Tl2Cu2SnS4 (space group Fmm2) by DFT-HSE06 → theoretical band gap 1.03 eV [lab value: Tl2Cu2SnS4 (Ibam): band gap = 1.4 eV (powder)]
K2ZrTe3 (space group P21/c) by DFT-r2SCAN → theoretical band gap 0.49 eV